Calculated properties

Task: estimate the GGA-PBEsol result for cubic perovskite PbHfO$_{3}$ (input space group Pmmm, No. 47).
Answer: energy relative to the Pm-3m structure 0.00 meV/atom

Q: What does PBE+U give for Na$_{2}$MnV$_{3}$O$_{8}$ [R3c, no. 161]?
A: The volume is 12.0 Å³ per atom.

Q: What does RPBE give for filled skutterudite CeFe₄P₁₂ [No. 204] (remark: doubtful: it includes the strain energy of another functional's geometry)?
A: The formation energy is -0.55 eV per atom.

Task: estimate the r²SCAN result for PdNiGeSi [Pm, no. 6].
Answer: shortest distance from Ge to its first shell of neighbours 2.369 Å and longest distance from Ge to its first shell of neighbours 2.814 Å

Q: What does PBE+U give for Ba$_{3}$HfTi$_{2}$O$_{9}$ [P4/mmm, no. 123]?
A: The volume is 13.8 Å³ per atom.

Q: What does r2SCAN+rVV10 give for La3YO6 [Cm]?
A: The formation energy is -3.76 eV per atom.

When SiC (P63mc) is measured, the volume is 10.36 Å³/atom (6-layer polytype, diffraction).
Task: estimate the r²SCAN result for 6H-SiC (input structure: variant 1 in space group P63mc).
Answer: volume 10.3 Å³ per atom

Q: What does GGA-PBE give for NdCr$_{2}$Fe$_{10}$ [Immm, no. 71]?
A: The volume is 12.9 Å³ per atom.

Task: estimate the PET-OMAD-S (machine-learned potential) result for In$_{6}$Al$_{2}$N$_{7}$As [Cm, no. 8] (under +3.38% shear between [001] and [010]).
Answer: energy relative to the unstrained cell 2.291 meV/atom and shear stress 1.409 GPa

Task: estimate the r²SCAN result for rhombohedral Sb [R-3m] (-1.5% uniaxial strain along [1-100]).
Answer: energy relative to the unstrained cell 1.513 meV/atom and uniaxial stress, positive in tension -0.960 GPa

Experiment gives MgIn (P4/mmm) a volume of 23.03 Å³/atom (diffraction).
Q: What does MACE-MPA-0 (machine-learned potential) give for MgIn [Pm$\bar{3}$m, no. 221]?
A: The volume is 24.0 Å³ per atom.

Experimentally, Li3VO4 (Pmn21) has a volume of 10.65 Å³/atom (diffraction).
Q: What does PET-MAD-S 1.6 (machine-learned potential) give for Li$_{3}$VO$_{4}$ [Pmn2$_{1}$, no. 31]?
A: The volume is 10.5 Å³ per atom.